HfBC (P63/mmc); PET-OMat-S (machine-learned potential); formation enthalpy -0.34 eV/atom
Al3GaP3As (Pm); HSE06; formation enthalpy -0.64 eV/atom
ZnAgCuGeS4 (I-4); PBEsol; formation enthalpy -0.43 eV/atom
Pt2V (I4/mmm); r²SCAN+SOC; formation enthalpy -0.48 eV/atom [observed: Pt2V (Immm): formation enthalpy = -111.6 kJ/mol, or -0.3856 eV/atom (direct synthesis calorimetry at 1473 K)]
YMg2Sr (Fm-3m); PET-OMat-S (machine-learned potential); formation enthalpy -0.01 eV/atom
Nb4Si3GeSe4 (I-42m); optPBE-vdW; formation enthalpy -0.58 eV/atom
Al2B2AsP3 (Pm); RPA@r²SCAN; formation enthalpy -0.38 eV/atom
ZnBaOTe (Cmcm); PBEsol; formation enthalpy -1.61 eV/atom
PdRhMg4 (P4/mmm); r²SCAN+SOC (remark: doubtful: it includes the strain energy of another functional's geometry); formation enthalpy -0.48 eV/atom
CuRu2 (I4/mmm); RPA@r²SCAN; formation enthalpy 0.20 eV/atom
Zn2HgCdSe4 (P3m1); optB86b-vdW; formation enthalpy -0.48 eV/atom
InPt2Mg (I4/mmm); RPA@r²SCAN; formation enthalpy -0.74 eV/atom